Calculated properties

DFT (LDA) gives Ti3AlC2 in No. 194 a mean atomic volume of 12.1 Å3/atom.
Experimentally, Ti2CS (P63/mmc) has a shear modulus of 125 GPa (hexagonal 211 MAX phase, ceramic, 300 K, ultrasonic echo-pulse), a Young's modulus of 291 GPa (polycrystal, sound velocity) and a Poisson's ratio of 0.16 (ultrasonic pulse-echo sound velocities). HSE06+D3 predicts that H-phase Ti2CS has a shear modulus (isotropic average) of 165 GPa, a polycrystalline Young's modulus E of 396 GPa, an isotropic Poisson ratio ν of 0.199, a second-order elastic constant C11 of 398 GPa, a second-order elastic constant C12 of 121 GPa and a second-order elastic constant C13 of 126 GPa.
B3LYP predicts that skutterudite CoAs3 in Im-3 (remark: without LO-TO splitting) has a highest phonon wavenumber at q = 0 (without LO–TO splitting) of 305 cm^-1.
Measurements on InTaO4 (P2/c) find a volume of 11.98 Å³/atom (diffraction). BEEF-vdW gives wolframite-type InTaO4 a mean atomic volume of 12.6 Å3/atom.
Measurements on Ca2Mg5Si8O22(OH)2 (C2/m) find a static permittivity of 7.6 (tremolite). DFT-PBEsol predicts that tremolite Ca2Mg5Si8O22(OH)2 has an ε_s of 7.0.
Experimentally, KNbO3 (Pm-3m) has a C44 of 90 GPa (cubic, high-temperature cubic phase). rVV10 predicts that KNbO3 in Pm-3m has a second-order elastic constant C33 of 383 GPa, a second-order elastic constant C44 of 91.5 GPa and a second-order elastic constant C66 of 91.5 GPa.
Measurements on Pr2O3 (P-3m1) find a = 3.851, c = 5.996 Å (hexagonal La2O3 type). revPBE gives A-type Pr2O3 a unit cell dimension a of 3.925 Å and a c-axis length of 6.216 Å.
DFT-HSE06 predicts that AgVO2(IO3)2 in Pccn has a unit cell dimension a of 10.619 Å, a b lattice parameter of 18.789 Å and a c-axis length of 14.126 Å.